Simulation summary

When CrTaO4 [Cmmm] (-1% biaxial strain in the (001) plane) is calculated with PBE, the distance from Ta to its farthest first-shell neighbor is 2.012 angstrom and the ε_⊥ (normal to the (001) plane) is 0.637 %.

When W7CrN8 [P3m1] is calculated with PBE, the calculated energy gap is 0.0 eV.

When beta-HGaO2 [Pmn21] (under biaxial strain of +1% in the (001) plane) is calculated with PET-OMat-S (machine-learned potential), the volume is 8 A^3/atom. In the lab, unstrained HGaO2 (Pnma) shows a volume of 8.22 Å³/atom (293 K, diffraction).

We ran LDA on HfZrO4 [I-4m2] and found that its volume is 14 A^3/atom.

When Li2NbBiO6 [R-3] is calculated with PBE, the formation energy from the elements is -1.9 eV/atom.

When B2 TaW is calculated with EAM (force field), the longitudinal sound speed in the polycrystalline material is 4.590 km s⁻¹, the polycrystalline transverse sound velocity is 2.390 km s⁻¹ and the Θ_D (elastic) is 311.1 K.

We ran PBEsol on Li3Ag3PAs [P3m1] (at 5 GPa) and found that its volume strain ε_V is -6.954 %.

We ran PET-OMAD-S (machine-learned potential) on hexagonal K3Bi [P63/mmc] and found that its G_VRH is 6.23 GPa, its VRH-averaged elastic modulus E is 15.61 GPa, its c11 is 21.10 GPa, its c12 is 8.52 GPa, its c13 is 3.00 GPa and its c33 is 23.49 GPa.

When ZrNbN2 [P-6m2] (under biaxial strain of -3% in the (0001) plane) is calculated with SevenNet-l3i5 (machine-learned potential), the volume is 11 A^3/atom.

We ran PBE0@PBE on Ge3N4 [I-43d] ((111)-plane biaxial strain: +1.5%, cell clamped out of plane) and found that its calculated energy gap is 3.6 eV.

When cubic MnZrF6 is calculated with PBE, the G_VRH is 24.48 GPa, the VRH-averaged elastic modulus E is 65.72 GPa, the c11 is 149.0 GPa, the c12 is 29.88 GPa, the c44 is 12.15 GPa and the highest spin magnetic moment among all atomic sites is 4.220 μ_B.

When Ba2ZrSnO6 [P4/mmm] (under biaxial strain of -2.4% in the (001) plane) is calculated with HSE06@PBE, the calculated energy gap is 4.3 eV. When unstrained BaZr0.5Sn0.5O3 (alloy, Pm-3m) is measured, the band gap is 4.2 eV (UV-vis diffuse reflectance at room temperature).

We ran PBE on trigonal Se [P3121] and found that its c33 is 72.72 GPa, its c44 is 13.84 GPa, its Poisson's ratio (Voigt–Reuss–Hill average) is 0.224, its longitudinal sound speed in the polycrystalline material is 2.117 km s⁻¹, its polycrystalline transverse sound velocity is 1.263 km s⁻¹ and its Θ_D (elastic) is 135.6 K. As measured, it has a C33 of 76.1 GPa (trigonal, single crystal, 298 K), a C44 of 14.9 GPa (hexagonal, single crystal, 300 K), a Poisson's ratio of 0.27, a longitudinal speed of sound of 3350 m/s (293 K) and a Debye temperature of 152.5 K (compiled low-temperature limit). As measured, Se (amorphous) has a transverse speed of sound of 0.96 km/s (290 K).

We ran LDA on MoSeTe [P-6m2] (under biaxial strain of -1% in the (0001) plane) and found that its volume is 22 A^3/atom.

When HfSiO4 [Cmmm] (-3% biaxial strain in the (001) plane) is calculated with PET-OMAD-S (machine-learned potential), the volume is 10 A^3/atom. When unstrained HfSiO4 (I41/amd) is measured, the volume is 10.73 Å³/atom (diffraction).

We ran r²SCAN on Al2AsSb [Pmn21] (lattice parameters set to Ga2AsSb values) (remark: without LO-TO splitting) and found that its ω_max(Γ) is 373 cm⁻¹.

When Hf3ZrN4 [Cmmm] (under biaxial strain of -0.75% in the (001) plane) is calculated with PBE, the N(E) within ~0.2 eV of E_F is 0.284 states/eV per atom.

When MgZn2O3 [Imm2] (under biaxial strain of +2% in the (001) plane) is calculated with rigid-ion Morse (force field), the volume is 12 A^3/atom.

When La2NiZnSe6 [R-3] is calculated with PBE, the total density of states (TDOS) at E_F is 0.555 states/eV per atom.

When CdSiSe2 [P-6m2] is calculated with rev-vdW-DF2 (remark: doubtful), the N(E) within ~0.2 eV of E_F is 0.086 states/eV per atom.

We ran PET-OMat-S (machine-learned potential) on Nowotny–Juza LiZnP (uniaxial [001] strain of -0.5%) and found that its E_strained − E_unstrained is 0.142 meV atom⁻¹ and its applied uniaxial stress (σ > 0 for tension) is -0.584 GPa.

We ran PBEsol on K2Zn3P2Br2 [Ima2] and found that its calculated minimum vertical band gap is 2.187 eV.

When KLiNb2O6 [R32] is calculated with PBEsol, the volume is 12 A^3/atom.

When FeAu7 [I4/mmm] (uniaxial [110] strain of +2%) is calculated with EAM (force field), the volume is 16 A^3/atom.